Q: What does r²SCAN give for Ni?
A: The cell volume per atom is 11 A^3/atom.
Experiment gives it a volume of 10.94 Å³/atom (diffraction).

Task: estimate the GGA-PBEsol result for Ga₆AlInO₁₂ in P1.
Answer: cell volume per atom 11 A^3/atom

Task: estimate the GGA-PBEsol result for full-Heusler Co₂FeAl.
Answer: cell volume per atom 11 A^3/atom

Task: estimate the SevenNet-0 (machine-learned potential) result for rutile-type IrO₂.
Answer: cell volume per atom 11 A^3/atom
Experimentally, it has a volume of 10.68 Å³/atom (diffraction).

Q: What does PET-MAD-S 1.6 (machine-learned potential) give for Hf₂Zr₃C₂N₃ in Immm?
A: The cell volume per atom is 12 A^3/atom.

Q: What does GGA-PBE give for MnP-type NiSi in Pnma?
A: The cell volume per atom is 12 A^3/atom.
When NiSi (Pnma) is measured, the volume is 12.09 Å³/atom (diffraction).

Q: What does non-SCC DFTB (tight binding) give for α-cristobalite SiO2 in P41212?
A: The cell volume per atom is 14 A^3/atom.
When SiO2 (P41212) is measured, the volume is 14.27 Å³/atom (diffraction).

Task: estimate the GGA-PBEsol result for BaHfN₂ in R3m.
Answer: cell volume per atom 19 A^3/atom

Q: What does PET-OMat-S (machine-learned potential) give for CrB-type CaSi?
A: The cell volume per atom is 24 A^3/atom.
Experimentally, it has a volume of 24.22 Å³/atom (diffraction).

Task: estimate the SevenNet-l3i5+D3(BJ) (machine-learned potential) result for Y3Ga4AlN8 in C222.
Answer: cell volume per atom 11 A^3/atom

Q: What does MACE-MPA-0 (machine-learned potential) give for In2Ga3Sb5 in Imm2?
A: The cell volume per atom is 32 A^3/atom.

Q: What does PBE+D3(BJ) give for ordered InSe₀.₅S₀.₅ in Cm?
A: The cell volume per atom is 28 A^3/atom.

Q: What does GGA-PBEsol give for Cd₂Mg₃Zn₅Te₁₀ in Pm?
A: The cell volume per atom is 31 A^3/atom.

Q: What does r²SCAN+D3(BJ) give for InAl₂N₂As in P3m1?
A: The cell volume per atom is 16 A^3/atom.

Q: What does PET-OMat-S (machine-learned potential) give for Cd₂MgZnSe₄ in Pm?
A: The cell volume per atom is 27 A^3/atom.

Q: What does r²SCAN give for HfVSi₄ in Amm2?
A: The cell volume per atom is 15 A^3/atom.

Task: estimate the GGA-PBEsol result for TaWSi4 in Cmmm.
Answer: cell volume per atom 14 A^3/atom

Task: estimate the MACE-MPA-0 (machine-learned potential) result for La3YN4 in Pm-3m.
Answer: cell volume per atom 18 A^3/atom

Task: estimate the GGA-PBEsol result for ordered Sn₀.₂₅Si₀.₇₅C in P3m1.
Answer: cell volume per atom 12 A^3/atom

Q: What does GGA-PBEsol give for Ge₅C₃ in P4̄3m?
A: The cell volume per atom is 14 A^3/atom.

Q: What does DFT-LDA give for BiAlS3 in P3m1?
A: The cell volume per atom is 23 A^3/atom.

Task: estimate the DFT-LDA result for ZrSnO4 in Cmmm.
Answer: cell volume per atom 12 A^3/atom

Task: estimate the DFT-LDA result for AuCdSb in F4̄3m.
Answer: cell volume per atom 23 A^3/atom

Q: What does MACE-MPA-0 (machine-learned potential) give for Ga₄Al₂N₄SbP in Cm?
A: The cell volume per atom is 16 A^3/atom.